At the rev-vdW-DF2 level, alpha-SnO in P4/nmm (-1.2% biaxial strain in the (001) plane) (remark: without LO-TO splitting) shows a highest zone-center phonon of 466 cm-1. At the PET-MAD-S 1.6 (machine-learned potential) level, monoclinic TiNbSi$_4$ in P2$_1$/m (remark: without LO-TO splitting) shows a highest zone-center phonon of 455 cm-1. According to PBEsol, TlInP2 in R3m (remark: without LO-TO splitting) has a highest zone-center phonon of 313 cm-1. At the LDA level, rhombohedral BiSb$_7$ in R3m (remark: without LO-TO splitting) shows a highest zone-center phonon of 147 cm-1. At the PBEsol level, SiO2 in P213 (remark: without LO-TO splitting) shows a highest zone-center phonon of 1220 cm-1. Measurements on SiO2 (rutile (stishovite), P42/mnm) find a highest zone-centre phonon of 967 cm⁻¹ (Raman scattering). According to PBEsol, MgZnSe2 in P3m1 (remark: without LO-TO splitting) has a highest zone-center phonon of 292 cm-1. According to r2SCAN, a freestanding sheet of MnF$_2$ (remark: without LO-TO splitting) has a highest zone-center phonon of 382 cm-1. At the LDA level, hexagonal graphite (C) (-2.4% equibiaxial strain in (0001), other strain components zero) (remark: without LO-TO splitting) shows a highest zone-center phonon of 1759 cm-1. Experimentally, unstrained C (hexagonal graphite, P63/mmc) has a highest zone-centre phonon of 1588 cm⁻¹ (infrared spectroscopy).